Simulation summary

PBE gives B2 TiCu in Pm-3m (started as P4/mmm) a magnetic moment per atom of 0.43 Bohr magnetons per atom.

r2SCAN gives Ge$_2$Sb$_2$SeTe$_4$ in #8 an a of 13.58 Å, a b-axis lattice constant of 6.016 Å, a lattice constant c of 9.604 Å, a mass density of 5.779 g/cm3, an average distance from each atom to its closest neighbor of 2.761 Å and a lattice angle β of the conventional cell of 134.3 degrees.

PBEsol predicts that LiFeAs in #129 (+1.5% axial strain in the [001] direction) has an average lateral strain of -0.275 %.

PET-OMAD-S (machine-learned potential) gives Hf$_2$ZrTi$_2$N$_5$ in #44 (under biaxial strain of +3% in the (001) plane, other dimensions fixed) an elastic strain energy of 32.05 meV per atom and an average in-plane normal stress (+ tensile, − compressive) of 15.20 GPa.

PBEsol gives Ga$_2$NP in #6 ((100)-plane biaxial strain: -2%) an elastic strain energy of 8.987 meV per atom and an average in-plane normal stress (+ tensile, − compressive) of -4.758 GPa.

PBEsol gives K$_3$Br$_2$I in #139 a mass density of 2.938 g/cm3, an average distance from each atom to its closest neighbor of 3.286 Å, an a of 4.765 Å, a lattice constant c of 20.11 Å and an average K-site bond length (6 nearest neighbors) of 3.364 Å.

r2SCAN predicts that Li$_2$S in #224 has a calculated direct band gap of 3.678 eV.

PBEsol gives HfSnO4 in I41/a (remark: doubtful: it includes the strain energy of another functional's geometry) a ΔE (vs. P-4m2 phase) of -21.08 meV per atom.

In the lab, GaN (P63mc) shows a formation enthalpy of -130 kJ/mol (a quantity whose measured values have been debated). PBEsol gives wurtzite GaN in P63mc an E$_f$ of -0.58 eV/atom.

HSE06+D3(BJ) gives CuBiTe$_2$ in #62 a calculated direct band gap of 1.121 eV.

r2SCAN gives CuInSnO$_4$ in #26 a maximum first-shell Cu–neighbour separation r$_{max}$ of 2.298 Å.

optB88-vdW gives Pt$_4$S$_3$Se$_5$ in #156 a wavenumber of the lowest-lying optical phonon at the Brillouin zone centre (negative if imaginary) of 23.67 cm^-1.

MACE-MPA-0 (machine-learned potential) predicts that TiSiC$_2$ in #156 (ordered P3m1 structure with 38% unlike-atom pairs) has an E$_f$ of -0.11 eV/atom.

PBE predicts that CdHgPCl in #25 ((010)-plane biaxial strain: -2.4%) has a CBM effective mass of 0.17 m₀.

Experiment gives MgGeN2 (Pna21) a band gap of 4.28 eV (film, optical transmittance). LDA predicts that MgGeN$_2$ in #156 (external pressure of 2 GPa) has a calculated direct band gap of 0.224 eV.

r2SCAN predicts that PdNi$_3$Si$_4$ in #6 has an a of 5.259 Å, a b-axis lattice constant of 3.345 Å, a lattice constant c of 5.756 Å, a mass density of 6.475 g/cm3, an average distance from each atom to its closest neighbor of 2.300 Å and a lattice angle β of the conventional cell of 90.28 degrees.